Calculated properties

When BiClTe (Cmc21, #36) is calculated with rVV10, the electron effective mass is 0.20 m_e. Experimentally, BiClTe (P63mc) has an electron mass of 0.191 m_e (doped, in the basal plane, Shubnikov-de Haas oscillations).
When Cu2HPS4 (P1, #1) is calculated with SG4, the electron effective mass is 0.49 m_e.
We ran r2SCAN-L on BeGe2MgP3Sb (P1, #1) and found that its electron effective mass is 0.25 m_e.
We ran PBEsol on ordered Mg0.5Zn0.5Pb2SnSe2S2 (Pm, #6) (remark: doubtful: the gap is so narrow that the bands may be inverted) and found that its electron effective mass is 0.24 m_e.
When Li2AgAsS4 (I-42m) is calculated with GAM, the electron effective mass is 0.74 m_e.
We ran r2SCAN+D3(BJ) on H3LiO2 (C2/m, #12) and found that its electron effective mass is 0.55 m_e.
We ran LDA on Tl2ZrBr6 (R-3) and found that its electron effective mass is 1.42 m_e.
When Al3AsSb2 (P63mc, #186) is calculated with rSCAN, the electron effective mass is 0.14 m_e.
When CsLi2Sb (Pmmn, #59) is calculated with HSE06, the electron effective mass is 0.26 m_e.
We ran r2SCAN on AsB5Bi2P2 (P1, #1) and found that its electron effective mass is 0.27 m_e.
When IrMg2Nb (F-43m, #216) is calculated with PBEsol, the electron effective mass is 0.18 m_e.
We ran HSE06+D3 on a 2D slab of AsCoO4 (C2/m, #12) (1 layer thick) and found that its electron effective mass is 0.83 m_e.
We ran r2SCAN+D3(BJ) on FInSe (C2/m, #12) and found that its electron effective mass is 0.25 m_e.
When a 2D slab of PuBr3-type Br3Nd (layer count 2) is calculated with r2SCAN+D3(BJ) (remark: doubtful), the electron effective mass is 3.60 m_e.
When ordered In0.5Al0.5Cl3 (C2, #5) is calculated with r2SCAN+D3(BJ), the electron effective mass is 0.90 m_e.
When Sr5CaAs4P2 (Amm2) is calculated with r2SCAN, the electron effective mass is 0.22 m_e.
When In2MgSSeTe2 (P1, #1) is calculated with r2SCAN, the electron effective mass is 0.20 m_e.
When ordered AgBS0.5Se1.5 (C2, #5) is calculated with PBEsol+D3(BJ), the electron effective mass is 0.26 m_e.
When BrCl3Cs2Sn (I4mm, #107) is calculated with PBEsol+D3, the electron effective mass is 0.27 m_e.
When Zn3NiO4 (Cmmm) is calculated with r2SCAN (remark: not the ground state), the electron effective mass is 0.24 m_e.
We ran BLYP+U on Cu2ZnBr4 (P-42m) and found that its electron effective mass is 0.28 m_e.
We ran r2SCAN on beta-N4Sn3 and found that its electron effective mass is 0.11 m_e.
We ran HISS on As2Se3 (P-3m1) and found that its electron effective mass is 0.15 m_e. When As2Se3 (phase not stated) is measured, the electron mass is 0.36 m_e.
When GeSbTe (Pnna, #52) is calculated with rev-vdW-DF2 (remark: doubtful), the electron effective mass is 0.30 m_e.
We ran r2SCAN on LiAuH2 (R-3m) and found that its electron effective mass is 0.11 m_e.
When Ag3Br6ClI2 (C2/m, #12) is calculated with r2SCAN, the electron effective mass is 0.49 m_e.
We ran r2SCAN+rVV10 on Ga2In4Se3Te3 (Cm, #8) and found that its electron effective mass is 0.12 m_e.
We ran r2SCAN on ClO2SbSr (P21/m, #11) and found that its electron effective mass is 0.94 m_e.
We ran LDA on a 2D slab of Se2Zr (P63mc, #186) (layer count 3) and found that its electron effective mass is 0.36 m_e.
We ran LAK on AsBiCdO5 (P-1, #2) and found that its electron effective mass is 1.13 m_e.
We ran HSE06 on Li4PbS4Se2Sn (Cm, #8) and found that its electron effective mass is 0.74 m_e.
When ordered Cd0.6Zn0.4Se0.6S0.4 (Cm, #8) is calculated with PBEsol+D3(BJ), the electron effective mass is 0.09 m_e.